Formula; Symmetry; System; observed; Functional; Remark; Result
B2 MgY; Pm-3m, cubic; -; -; GGA-PBE; -; "density of states within about 0.2 eV of the Fermi level 1.257 states/eV per atom; Drude plasma energy (mean over directions) 3.858 eV; resistivity times mean free path, ρλ (mean over directions) 11.46 10⁻¹⁶ Ω m²"
L12 Co3Pt; -; at 10 GPa; -; LDA; -; calculated band gap 0.00 eV
trigonal SnSiGe2; P3m1, trigonal; -3% uniaxial strain along [11-20]; -; LDA+SOC; -; density of states within about 0.2 eV of the Fermi level 0.082 states/eV per atom
W3MoS7Te; -; sheet, +1.2% biaxial strain in its plane; -; r²SCAN; doubtful; ionization energy 5.35 eV
TaSiC2; R3m; -; -; PET-OMAD-S (machine-learned potential); -; bulk modulus 205 GPa
monoclinic SnGeSb4S8; Cm, monoclinic; -; -; GGA-PBEsol; -; volume 24.2 Å³/atom
tetragonal Cs2WF4Cl2; P4/mmm, tetragonal; -; -; GGA-PBEsol; -; density of states within about 0.2 eV of the Fermi level 0.924 states/eV per atom
TaWMo2; P2/m; -2% biaxial strain in the (001) plane; -; revPBE; -; volume 16.3 Å³/atom
AgCu2Bi; F-43m; -; -; GGA-PBEsol; without LO-TO splitting; top optical phonon 120 cm-1
orthorhombic MgGeO2; Cmc21, orthorhombic; -; -; rev-vdW-DF2; -; volume 12.0 Å³/atom
trigonal Li3Ag3F5Br; P3m1, trigonal; -; -; LDA; -; volume 11.6 Å³/atom
orthorhombic InGaSe2; I222, orthorhombic; -; -; rSCAN; doubtful: it includes the strain energy of another functional's geometry; energy of formation -0.51 eV/atom
CrF3; R-3c; +3.6% biaxial strain in the (0001) plane, other dimensions held; unstrained CrF3 (R-3c): ordered moment = 3 μB (for Cr, 4.2 K); GGA-PBEsol; -; "largest spin moment on one atom 2.381 μB; energy relative to the unstrained cell 6.585 meV/atom; mean in-plane stress, positive in tension 2.387 GPa"
monoclinic Bi4NO4I; C2/m, monoclinic; -; -; MACE-MPA-0 (machine-learned potential); -; energy of formation -0.77 eV/atom
tetragonal CrFeGa2; P4/mmm, tetragonal; -; -; WC; -; calculated band gap 0.00 eV
2H-carborundum; -; +1.2% uniaxial strain along [1-100]; unstrained SiC (P63mc): volume = 10.34 Å³/atom (diffraction); GGA-PBEsol; -; volume 10.4 Å³/atom
Mg3SSe2; P3m1; -1.5% uniaxial strain along [11-20]; -; GW (G0W0@PBE); -; calculated band gap 3.83 eV
tetragonal MgPbBi2; P4/mmm, tetragonal; -2.4% biaxial strain in the (001) plane; -; LDA; -; "density of states within about 0.2 eV of the Fermi level 0.505 states/eV per atom; mean Fermi velocity 9.849 10⁵ m/s; mean in-plane stress, positive in tension -1.445 GPa"
Li2NbOsO6; R3; -1.6% biaxial strain in the (0001) plane; -; GGA-PBE; -; net moment 0.23 μB/atom
monoclinic In4N3Cl3; Cm, monoclinic; +0.5% biaxial strain in the (001) plane; -; PET-MAD-S 1.6+D3(BJ) (machine-learned potential); -; "energy relative to the unstrained cell 0.296 meV/atom; mean in-plane stress, positive in tension 0.469 GPa"
orthorhombic PbTiO3 (lead(II) titanate); Amm2, orthorhombic; on the lattice of PbZrO3; -; GGA-PBE; -; lowest optical phonon at the zone centre (negative if imaginary) -159.8 cm⁻¹
HgZn3Se2Te2; P3m1; -1.5% biaxial strain in the (0001) plane; -; GGA-PBE; -; strain normal to the (0001) plane 0.961 %
monoclinic Mg2MnSe3; C2/m, monoclinic; +2% biaxial strain in the (100) plane; -; GGA-PBEsol; -; "longest distance from Mn to its first shell of neighbours 2.755 Å; strain normal to the (100) plane -1.269 %"
Cu; Fm-3m; -; volume = 11.81 Å³/atom (diffraction); TPSS; -; volume 11.5 Å³/atom